Computed values

Re₅Co₂ [R3̄m] | r2SCAN, harmonic | r2SCAN wavenumber of the lowest Γ-point optical phonon (negative when imaginary) 81 cm⁻¹ | highest zone-centre mode frequency from r²SCAN, neglecting LO–TO splitting 224 cm⁻¹ | minimum r2SCAN phonon frequency at cell-doubling zone-boundary points (negative if imaginary) -56 cm⁻¹ | largest imaginary phonon frequency (r2SCAN, given as negative, 0 if none) -56 cm⁻¹ | highest lattice vibrational frequency from the r2SCAN meta-GGA 237 cm⁻¹
HfVGe(001) [I4/mmm] | RPBE | RPBE ΔE_ads(*O) -1.757 eV
W₁₅IrB₁₆ [C2] | DFT-r2SCAN | magnetization M 0.00 μB/atom
Ba₄Zr₃TiO₁₂ [Im3̄m] | DFT-r2SCAN | bulk modulus B_0 167 GPa
CrCoGa2 [Fm-3m], (110) surface | DFT-r2SCAN | WF 4.68 eV
RbNb(PO₄)₂ [C2/m] | DFT-HSE06 | computed electronic band gap 4.32 eV
Ti₃Cu₄(112) [I4/mmm] | DFT-r2SCAN | surface energy 2.04 J/m2
InSb₃Te₆ [R3m] | r2SCAN+rVV10 | magnetization M 0.00 μB/atom
Sr5Mn5O13 [P4/m] | r2SCAN+U | density 5.40 g cm⁻³ | energy above the lowest-energy combination of other phases 4 meV per atom
4Hb-TaSe₂ [P6₃/mmc] | r2SCAN+rVV10 | formation energy -0.93 eV per atom
defect chalcopyrite CdIn₂Se₄ [I4̄] | r2SCAN+rVV10 | density 5.46 g cm⁻³ | energy above the lowest-energy combination of other phases -25 meV per atom | cohesive energy E_c 3.20 eV per atom; vs lab value: density = 5.54 g/cm³ (β)
W₂MoMn₃B₄(102) [Amm2] | DFT-r2SCAN | surface energy 3.11 J/m2
Sc₄TaN₅(105) [Immm] | r2SCAN+rVV10 | surface energy 1.71 J/m2
Li4Cr2Ti3V3O16 [Cm] | r2SCAN+U (remark: the magnetic order is undecided) | magnetization M 0.04 μB/atom
Cu2ZnGeSeS3 [Cm] | DFT-r2SCAN | formation energy -0.53 eV per atom
Zr2Si [I4/mcm], species: O2 | DFT-r2SCAN | energy released on O₂ uptake 10.98 eV per molecule | relative mass taken up as O₂ in the first step 3.8 %
Co₄Ni₃ [P6₃/m] | DFT-r2SCAN | density 9.22 g cm⁻³ | energy above the lowest-energy combination of other phases 30 meV per atom | cohesive energy E_c 4.69 eV per atom | N(E_F) 0.73 per eV per atom
HgBeTe₂(110) [I4̄2d] | r2SCAN+rVV10 | EA (semi-local DFT) 3.80 eV | semilocal IP 5.19 eV
CdZn₁₅Be₁₆Te₃₂(312) [I4̄m2] | DFT-r2SCAN (remark: may be polar) | surface energy 0.58 J/m2
Ca₂ZnIrO₆(010) [P2₁/c] | DFT-r2SCAN | surface energy 1.11 J/m2
Na [Im-3m] | DFT-r2SCAN | magnetization M 0.00 μB/atom
Ho₃AlN(100) [Pm3̄m] | DFT-r2SCAN | surface energy 1.25 J/m2
wurtzite-stannite Cu₂HgSiS₄ | an optimally tuned hybrid with spin-orbit coupling | computed electronic band gap 1.90 eV
ScIr₂O₆ [P3̄1m] | DFT-r2SCAN | saturation magnetization 0.00 T | magnitude of the spin polarisation P at the Fermi energy 0.00 % | energy gain of the FM state over the most stable alternative spin configuration -15 meV per magnetic atom
tetragonal CsAuI₃ perovskite, neutral vacant I site, in the iodine-rich limit | r2SCAN+rVV10 | ΔE_f 1.05 eV
LiMgPd₂(221) [Fm3̄m] | DFT-r2SCAN | surface energy 1.35 J/m2
rhodochrosite (MnCO₃) [R3̄c] | DFT-HSE06 | average volume per atom 10.4 Å³/atom; vs lab value: volume = 10.29 Å³/atom (295 K, diffraction)
Mg₄TeSe₂S(100) [Pmn2₁] | DFT-r2SCAN | surface energy 0.49 J/m2
Zn₂InGaO₅(101̄2) [P6₃/mmc] | DFT-r2SCAN | surface energy 1.31 J/m2
Ag2CuCoO4 [P2/m] | r2SCAN+U | average volume per atom 11.3 Å³/atom
ZrZnAl2 [P4/mmm], (111) surface | RPBE | RPBE E_ads(CO₂, molecular) -0.46 eV
Cu₂HfIn(211) [Fm3̄m] | DFT-r2SCAN | surface energy 1.67 J/m2